First-principles data

crystal  symmetry  system  expt.  method  remark  result
AuRbI4O12  C2, monoclinic  neutral oxygen self-interstitial (O_i), 36-atom cell  undoped AuRbI4O12 (C2): band gap = 2.5 eV  HSE06 hybrid DFT  -  calculated max. energy gap near EF 2.882 eV; calculated gap between the highest occupied and lowest unoccupied levels 2.882 eV
LaRbS2  R-3m, rhombohedral  -  LaRbS2 (R-3m): optical gap = 3.84 eV (at room temperature, from photoluminescence excitation spectra, on an Eu-doped single crystal)  evGW@r2SCAN  -  calculated max. energy gap near EF 5.243 eV; calculated gap between the highest occupied and lowest unoccupied levels 5.243 eV
Cu2SO5  C2/m  N substituting for O (site 3 of 4), 1 in 20  -  HSE06 hybrid DFT  -  calculated max. energy gap near EF 2.449 eV; calculated gap between the highest occupied and lowest unoccupied levels 2.449 eV; cell spin magnetic moment 9 μB; maximum site-projected spin moment 0.787 μB
GeSi6  R-3m  neutral Cu interstitial, 42-atom cell  -  HSE06 hybrid DFT  -  calculated max. energy gap near EF 0.587 eV; calculated gap between the highest occupied and lowest unoccupied levels 0.000 eV
ordered KNa0.5Li0.5Te  P-4m2, tetragonal  neutral sodium self-interstitial (Na_i), 24-atom cell  -  HSE06 hybrid DFT  -  calculated max. energy gap near EF 2.757 eV; calculated gap between the highest occupied and lowest unoccupied levels 0.000 eV
Al2InSc3N6  Pmmm, orthorhombic  mercury-for-aluminum substitution (HgAl), 1 in 8  -  r2SCAN+D3(BJ)-ATM  doubtful: the moment doesn't fit the electron count, so bands are partly filled on this k-mesh  calculated max. energy gap near EF 0.950 eV; calculated gap between the highest occupied and lowest unoccupied levels 0.000 eV
pyrite-type PtN2  -  -  -  GW (G₀W₀@r2SCAN)  -  calculated max. energy gap near EF 2.146 eV; calculated gap between the highest occupied and lowest unoccupied levels 2.146 eV
Y2Se3  C2/m, monoclinic  -  -  HSE06 hybrid DFT  -  calculated max. energy gap near EF 2.031 eV; calculated gap between the highest occupied and lowest unoccupied levels 2.031 eV
TaCu2KSe4  Pm, monoclinic  -  -  DD-r2SCANH  -  calculated max. energy gap near EF 2.947 eV; calculated gap between the highest occupied and lowest unoccupied levels 2.947 eV
LiScAs2O7  C2  S substituting for O (site 1 of 4), 1 in 21  -  vdW-DF-C09  -  calculated max. energy gap near EF 3.251 eV; calculated gap between the highest occupied and lowest unoccupied levels 3.251 eV
AlIn6As6Sb  R3m, rhombohedral  -  -  r2SCAN0  -  calculated max. energy gap near EF 1.032 eV; calculated gap between the highest occupied and lowest unoccupied levels 1.032 eV
breyite (CaSiO3)  -  sodium-for-calcium substitution (NaCa) (site 3 of 3), 1 in 6  -  r2SCAN+D3(BJ)-ATM  -  calculated max. energy gap near EF 5.067 eV; calculated gap between the highest occupied and lowest unoccupied levels 0.345 eV
AuY7O12  P1, triclinic  middle pair  -  GAM  -  calculated max. energy gap near EF 1.778 eV; calculated gap between the highest occupied and lowest unoccupied levels 1.778 eV
Ag2Rb2GeS4  C2/c, monoclinic  phosphorus-for-sulfur substitution (PS) (site 2 of 2), 1 in 16  -  DFT-LDA  -  calculated max. energy gap near EF 1.096 eV; calculated gap between the highest occupied and lowest unoccupied levels 0.297 eV
orthorhombic YLaO3  Pnma, orthorhombic  barium-for-yttrium substitution (BaY), 25% Ba  -  r2SCAN+D3(BJ)-ATM  -  calculated max. energy gap near EF 3.530 eV; calculated gap between the highest occupied and lowest unoccupied levels 0.923 eV
AlBr4  P-1, triclinic  -  -  PBE0-1/3  -  calculated max. energy gap near EF 4.917 eV; calculated gap between the highest occupied and lowest unoccupied levels 4.917 eV